At the PBEsol+DMFT level, MnFeGe [Pmmn, no. 59] ((001) plane strained biaxially by +1.6%) shows a largest persistent d-electron local moment in the paramagnet of 2.833 μ_B and a largest unscreened (instantaneous) d-shell local moment of 3.163 μ_B. According to rVV10, BiOF [R-3m, no. 166] (+1.5% shear deformation between [1-100] and [0001]) (remark: doubtful) has a direction-averaged hole mass mh (harmonic mean) of 1.658 m₀. At the DFT (PBEsol) level, Cd₂Sn₂S₃Se [R-3m, no. 166] (same cell size and shape as Pb₂Sn₂S₃Se) shows a theoretical Eg^dir of 0.438 eV. At the SevenNet-0+D3(BJ) (machine-learned potential) level, Ag₂MnTeO₆ [R3, no. 146] shows a polycrystalline shear modulus in the Voigt-Reuss-Hill approximation of 14.27 GPa, a modulus of elasticity (Hill average) of 40.67 GPa, an elastic stiffness constant C11 of 154.5 GPa, an elastic stiffness constant C12 of 84.42 GPa, an elastic stiffness constant C13 of 62.27 GPa and an elastic stiffness constant C33 of 107.3 GPa. At the SevenNet-0 (machine-learned potential) level, La₃Y₃P₂As₄ [C2, no. 5] (under uniaxial strain of +3% in the [010] direction) shows an average volume per atom of 27 A^3/atom. According to v2-sregTM, ZrIrGa₅ [P4/mmm, no. 123] ((001) plane strained biaxially by -1%) has a N(E) within ~0.2 eV of EF of 0.359 states/eV per atom. According to DFT (PBEsol), Mg₂Zn₃SeSTe₃ [C222₁, no. 20] has a direction-averaged hole mass mh (harmonic mean) of 0.312 m₀. At the GW (G0W0@PBEsol) level, hexagonal WO3 [P6/mmm] (+2.25% shear strain between [1-100] and [0001]) shows a theoretical bandgap of 1.3 eV. Experiment gives WO3 (P6/mmm) a band gap of 2.81 eV (nanostructure, UV-vis diffuse reflectance).